{"formula": "FeVSbO6", "sg": "P4_2nm, No. 102", "xc": "PBE+U", "magnetic moment [μB/atom]": 0.44}
{"formula": "MnFe2Al", "sg": "I4/mmm", "case": "+1.5% biaxial strain in the (100) plane", "experiment": "unstrained MnFe2Al (Fm-3m): saturation moment per atom 0.395 μB (magnetization)", "xc": "DFT (PBEsol)", "magnetic moment [μB/atom]": 0.00}
{"formula": "NbReS2Se2", "sg": "P-6m2, No. 187", "xc": "revTPSS", "magnetic moment [μB/atom]": 0.07}
{"formula": "Fe2Ni5", "sg": "C2/m, No. 12", "case": "under biaxial strain of +1.5% in the (001) plane", "xc": "DFT (PBE)", "magnetic moment [μB/atom]": 1.21}
{"formula": "Fe4STe3", "sg": "Pmm2", "case": "-1% biaxial strain in the (100) plane", "xc": "DFT (PBEsol)", "magnetic moment [μB/atom]": 0.62}
{"formula": "Ba2FeNbO6", "sg": "Fm-3m, No. 225", "xc": "SCAN", "magnetic moment [μB/atom]": 0.50}
{"formula": "stannite Cu2CoSiS4", "case": "at 5 gigapascals", "xc": "hybrid DFT (HSE06)", "magnetic moment [μB/atom]": 0.00}
{"formula": "B2 CoSi", "xc": "DFT (r2SCAN)", "magnetic moment [μB/atom]": 0.46}
{"formula": "VReS3Te", "sg": "P3m1, No. 156", "xc": "PBE+D3(BJ)", "magnetic moment [μB/atom]": 0.11}
{"formula": "ordered FeSn0.25Ge1.75", "sg": "Amm2, No. 38", "case": "under biaxial strain of -2% in the (100) plane", "xc": "DFT (PBEsol)", "magnetic moment [μB/atom]": 0.33}
{"formula": "GaCrO3", "sg": "R3c", "xc": "DFT (r2SCAN)", "magnetic moment [μB/atom]": 0.60}
{"formula": "Cs2Cr2Sb2O7", "sg": "C2/m", "xc": "PBE+U", "magnetic moment [μB/atom]": 0.00}
{"formula": "CoFe", "sg": "Cmmm, No. 65", "case": "+1% [001] uniaxial strain, lateral dimensions fixed", "experiment": "unstrained CoFe (Pm-3m): saturation moment per atom 2.4 μB (nearly complete atomic order)", "xc": "DFT (PBEsol)", "remark": "doubtful", "magnetic moment [μB/atom]": 2.14}
{"formula": "KLaCrO3", "sg": "C2", "case": "+2.4% biaxial strain in the (001) plane", "xc": "DFT (r2SCAN)", "magnetic moment [μB/atom]": 0.00}
{"formula": "ilmenite-type SnMnO3", "case": "at 7.5 gigapascals", "xc": "revPBE", "magnetic moment [μB/atom]": 0.00}
{"formula": "Mn6TeSe5", "sg": "R32, No. 155", "xc": "DFT (r2SCAN)", "magnetic moment [μB/atom]": 0.00}
{"formula": "Mo3Ni2Si", "sg": "Fd-3m, No. 227", "xc": "DFT (PBE)", "magnetic moment [μB/atom]": 0.00}
{"formula": "MnGe", "sg": "P213", "experiment": "saturation moment per atom 1 μB (cubic B20 (FeSi type), ceramic, high-field magnetisation)", "xc": "DFT (PBEsol)", "magnetic moment [μB/atom]": 0.93}
{"formula": "MoReSe4", "sg": "P-6m2, No. 187", "xc": "WC", "magnetic moment [μB/atom]": 0.00}
{"formula": "CdCoO2", "sg": "P-4m2, No. 115", "xc": "hybrid DFT (HSE06)", "remark": "not the ground state", "magnetic moment [μB/atom]": 0.75}
{"formula": "MnAu2", "sg": "I4/mmm", "experiment": "saturation moment per atom 1.13 μB (tetragonal, in a saturating field, field-induced ferromagnetic state, fields up to 300 kOe, pulsed-field magnetization)", "xc": "DFT (PBEsol)", "magnetic moment [μB/atom]": 1.34}
{"formula": "double perovskite Ba2FeMoO6", "experiment": "saturation moment per atom 0.372 μB (polycrystal, 10 K, SQUID magnetometry)", "xc": "MS2", "magnetic moment [μB/atom]": 0.01}
{"formula": "Hf2Nb2CrN5", "sg": "R3m, No. 160", "case": "under biaxial strain of -1.5% in the (0001) plane", "xc": "DFT (PBEsol)", "magnetic moment [μB/atom]": 0.21}
{"formula": "WVS4", "sg": "P-3m1, No. 164", "xc": "r2SCAN+rVV10", "magnetic moment [μB/atom]": 0.16}
{"formula": "ZrTa2VN4", "sg": "Cmmm", "case": "at 3 GPa", "xc": "DFT (PBE)", "remark": "doubtful", "magnetic moment [μB/atom]": 0.04}
{"formula": "KFe2BiAs", "sg": "I4mm", "xc": "DFT (r2SCAN)", "magnetic moment [μB/atom]": 0.84}
{"formula": "VSiC2", "sg": "P-4m2, No. 115", "xc": "DFT (r2SCAN)", "magnetic moment [μB/atom]": 0.25}
{"formula": "Ba2TiRuO6", "sg": "P4/mmm, No. 123", "case": "under biaxial strain of +0.5% in the (100) plane", "xc": "rSCAN", "remark": "doubtful", "magnetic moment [μB/atom]": 0.01}
{"formula": "Ba2CoWO6", "sg": "Fm-3m, No. 225", "experiment": "saturation moment per atom 0.21 μB (in a saturating field, 1.6 K, pulsed-field magnetization)", "xc": "r2SCAN+rVV10", "magnetic moment [μB/atom]": 0.30}
{"formula": "NiIr", "sg": "Fd-3m, No. 227", "xc": "DFT (PBE)", "magnetic moment [μB/atom]": 0.47}
{"formula": "FeCoNi2B2", "sg": "Fmm2, No. 42", "case": "+2.4% [010] uniaxial strain, lateral dimensions fixed", "xc": "RPBE", "magnetic moment [μB/atom]": 0.57}
{"formula": "Ni3Fe", "sg": "R-3m, No. 166", "case": "at 3 gigapascals", "experiment": "Ni3Fe (Pm-3m) at ambient pressure: saturation moment per atom 1.183 μB (magnetic induction)", "xc": "DFT (r2SCAN)", "magnetic moment [μB/atom]": 1.20}